Simulation summary

Compound & Symmetry & System & Functional & Remark & Result & experiment \\
\hline
Sn$_{3}$GeS$_{8}$ & - & sheet, uniaxially strained by +3% along a shortest lattice vector & PBEsol & - & electron affinity 5.66 eV & - \\
SnCd2Se2Te & Immm & - & PBEsol & - & density of states within about 0.2 eV of the Fermi level 0.207 states/eV per atom & - \\
trigonal Bi$_{5}$AsSe$_{3}$Te$_{3}$ & P3m1 & under biaxial strain of +3% in the (0001) plane & SevenNet-0+D3(BJ) (machine-learned potential) & - & energy relative to the unstrained cell 8.344 meV/atom; mean in-plane stress, positive in tension 1.425 GPa & - \\
hexagonal Ni$_{2}$AsSb & P$\bar{6}$m2 & [11$\bar{2}$0] axis strained uniaxially by +1.5% & r2SCAN & - & volume 15.7 Å³/atom & - \\
cubic perovskite SnPbO$_{3}$ & - & - & PW91 & doubtful: it includes the strain energy of another functional's geometry & formation energy -1.36 eV/atom & - \\
orthorhombic PdPtFe$_{2}$ & Pmmm & - & PBE & - & volume 13.9 Å³/atom & - \\
rhombohedral Sb$_{2}$S$_{3}$ & R$\bar{3}$m & - & PBE+D3(BJ) & - & lattice constant a 3.879 Å; lattice constant c 27.17 Å; density 4.779 g/cm³; mean distance to the nearest neighbour 2.705 Å; shortest distance from Sb to its first shell of neighbours 2.664 Å; longest distance from Sb to its first shell of neighbours 2.869 Å & Sb2S3 (stibnite, Pnma): density 4.63 g/cm³ (specific gravity of mineral) \\
orthorhombic NiSi & Pmmn & external pressure of 12 GPa & PBE & without LO-TO splitting & highest zone-center phonon 437 cm-1 & NiSi (Pnma): highest zone-centre phonon 398 cm⁻¹ (film, Raman scattering at room temperature) \\